At the DFT-r2SCAN level, the (0 0 1) surface of TiTaC2 (space group P4/mmm) (TiC-terminated, with TaC beneath and, on the other side, TaC-terminated, with TiC beneath) shows a surface energy averaged over both terminations of 1.74 J m⁻² and a mean surface stress (f_xx + f_yy)/2 (tension positive) of 3.8 N/m.

At the r²SCAN with HSE06 band edges level, C_{P} in Na3BP2 (space group P2_1/c) (site 4e at 0.45 0.06 0.73, in the growth that favours it most) (remark: further charges may be stable) shows a charge-state 0 formation energy (E_F at the VB maximum) of 2.14 eV and a charge-state -1 formation energy (E_F at the VB maximum) of 3.28 eV.

At the DFT-HSE06 level, the (1 0 0) surface of Te2SO7 (space group Pmn2_1) (O-terminated, with Te beneath, from the bulk band edges) shows an EA of 3.20 eV.

According to r²SCAN with HSE06 band edges, N_{i} in tantalum(V) nitride (space group Cmcm) (in equilibrium with the phases into which the crystal would decompose) has a formation energy (E_F = E_g/2) of 3.07 eV.

At the DFT-r2SCAN level, the (0001) surface of indium(III) fluoride (space group R-3c) (terminated by a half layer of F, with In beneath) shows a surface energy per unit area of 1.01 J m⁻².

According to DFT-r2SCAN, the (10-11) surface of CaPt5 (space group P6/mmm) (Pt-terminated, with Pt and CaPt2 beneath and, on the other side, Pt-terminated, with CaPt2 beneath) has a surface energy averaged over both terminations of 1.80 J m⁻² and a mean surface stress (f_xx + f_yy)/2 (tension positive) of 1.7 N/m.

At the r²SCAN+U level, the (1 0 0) surface of dicalcium manganate (space group I4/mmm) (Ca2MnO4-terminated, with Ca2MnO4 beneath) shows an E_SS − E_V (filled surface states) of 0.55 eV and a scalar surface stress ½ Tr f (positive if tensile) of 1.5 N/m.

At the DFT-r2SCAN level, an isolated Y impurity in L12 FeNi3 (space group Pm-3m) (remark: it replaces Fe) shows a ΔH_sol at saturation of 1.86 eV and a volume difference relative to the pure host of 12.5 Å³ per solute atom.

According to DFT-r2SCAN, the (110) surface of chalcopyrite CuBSe2 (space group I-42d) (ending in Se over CuB) has a shift of the outer Se atoms toward the vacuum, relative to the slab midplane of 0.38 Å.

At the DFT-HSE06 level, the (0 1 0) surface of Ba2NbWN5 (space group Cmc2_1) (terminated by a half layer of N, with N and W beneath, from the bulk band edges) shows an EA of 3.05 eV.

At the DFT-HSE06 level, the (0 0 1) surface of YWN3 (space group P2_1/m) (N-terminated, with W beneath, from the bulk band edges) shows an EA of 4.17 eV.

At the DFT-r2SCAN level, the (1 0 0) surface of LaIrGe3 (space group I4mm) (LaIrGe3-terminated, with LaIrGe3 beneath) shows a scalar surface stress ½ Tr f (positive if tensile) of 2.6 N/m.

At the DFT-r2SCAN level, the (1 1 1) surface of η-carbide-type W3Fe3N (terminated by 3 Fe, with 3 W beneath) shows a WF of 4.47 eV.

According to r²SCAN+U, ferrous oxide (space group C2/c) has an average volume per atom of 10.3 Å³ per atom. In experiments on FeO (R-3m), the volume is 10.07 Å³/atom (8 K, diffraction).

According to DFT-HSE06, the (0001) surface of VFe4AlSi2 (space group R-3m) (Fe-terminated, with Si beneath, from the bulk band edges) has an ionization potential (IP) of 3.93 eV.

At the r²SCAN with HSE06 band edges level, Mg_{Li} in lithium orthoniobate (space group P2/c) (site 2e at 0 0.63 0.25) shows a (0/+1) thermodynamic transition level above the valence band edge of 4.37 eV and a (0/+1) thermodynamic transition level below the conduction band edge of 1.11 eV.

According to DFT-HSE06, As_{Se} in cadmoselite (cadmium selenide) has a zero-phonon line for electron capture in charge state 0 of 0.93 eV, a d_FC (electron capture, initial charge state 0) of 0.34 eV, an average phonon energy ⟨ħω⟩ for electron trapping at a defect of charge 0 of 19 meV, a lower limit of the Huang-Rhys parameter for electron capture at q = 0 of 17.5, a classical barrier for nonradiative electron capture in the 0 charge state of 0.26 eV and a PL peak position for radiative electron capture by the 0 charge state of 0.59 eV.

According to r²SCAN+rVV10 with HSE06 band edges, C_{Sb} in GaAl2Sb3 (space group Cc) (site 4a at 0.12 0.25 0.88, in the growth that favours it most) has a formation energy (E_F = E_g/2) of 1.48 eV.

According to DFT-HSE06, a random mixed crystal of Mg2Ge0.486Si0.514 (space group Fm-3m) has a computed bandgap of 0.53 eV.

At the r²SCAN+rVV10 level, the (001) surface of MgHg4S5 (space group I-4m2) (ending in half a plane of Hg over S, Hg, S and Mg, from the bulk band edges) shows an EA of 5.28 eV.

At the DFT-r2SCAN level, the (1 0 1) surface of Al2GeSe (space group I-42d) (terminated by a half layer of Se, with Al beneath) shows a surface energy averaged over both terminations of 0.93 J m⁻² and a mean surface stress (f_xx + f_yy)/2 (tension positive) of 0.5 N/m.

According to r²SCAN with HSE06 band edges, C on O's site in Ag2PO3F (space group C2/c) (site 8f at 0.18 0.34 0.32) has a zero-phonon line for electron capture in charge state +1 of 1.69 eV, a d_FC (electron capture, initial charge state +1) of 0.42 eV, an average phonon energy ⟨ħω⟩ for electron trapping at a defect of charge +1 of 56 meV, a classical barrier for nonradiative electron capture in the +1 charge state of 0.96 eV, a PL peak position for radiative electron capture by the +1 charge state of 1.27 eV and an emission bandwidth at 300 K for electron capture by a center of charge +1 of 0.41 eV.

At the r²SCAN+rVV10 level, the (0 0 1) surface of Ba3In2P4 (space group C2/c) (terminated by a half layer of Ba, with In beneath, from the bulk band edges) shows an ionization potential (IP) of 3.52 eV.

According to DFT-r2SCAN, α-calcium nitride has a Ca–N nearest-neighbor distance of 2.44 Å.